Experiment gives LaAlO3 (R-3c) a volume of 11.05 Å³/atom (diffraction). We ran MACE-MPA-0+D3(BJ) (machine-learned potential) on rhombohedral lanthanum aluminate in R-3c and found that its mean atomic volume is 10.9 Å³/atom.
We ran PET-OMat-S+D3(BJ) (machine-learned potential) on Sc2InN3 in I4/mmm and found that its mean atomic volume is 11.7 Å³/atom.
In experiments on Nb (Im-3m), the volume is 18.07 Å³/atom (diffraction). We ran GGA-PBE on bcc niobium and found that its mean atomic volume is 18.1 Å³/atom.
When TiO2 (P21/c) is measured, the volume is 8.68 Å³/atom (diffraction). We ran GGA-PBEsol on baddeleyite-type titanium dioxide in P21/c and found that its mean atomic volume is 9.6 Å³/atom.
When Sc3B5AsP7 in Pm is calculated with GGA-PBEsol, the mean atomic volume is 14.9 Å³/atom.
As measured, GeO2 (P42/mnm) has a volume of 9.22 Å³/atom (diffraction). We ran vdW-DF-cx on GeO2 in P43212 and found that its mean atomic volume is 14.0 Å³/atom.
We ran MACE-MPA-0 (machine-learned potential) on MnWAs in P4/nmm and found that its mean atomic volume is 14.2 Å³/atom.
Experiment gives CdSe (P63mc) a volume of 28.05 Å³/atom (diffraction). We ran SevenNet-l3i5 (machine-learned potential) on sphalerite-type cadmium selenide and found that its mean atomic volume is 29.9 Å³/atom.
We ran GGA-PBEsol on BiSbSTe2 in Cm and found that its mean atomic volume is 29.7 Å³/atom.
We ran GGA-PBEsol on Zn3MgO4 in Amm2 and found that its mean atomic volume is 12.4 Å³/atom.
Experimentally, ZrO2 (P42/nmc) has a volume of 11.16 Å³/atom (diffraction). We ran revPBE on ZrO2 in P42/nmc and found that its mean atomic volume is 11.8 Å³/atom.
When TiZrHf2O8 in Cmm2 is calculated with GGA-PBE, the mean atomic volume is 12.3 Å³/atom.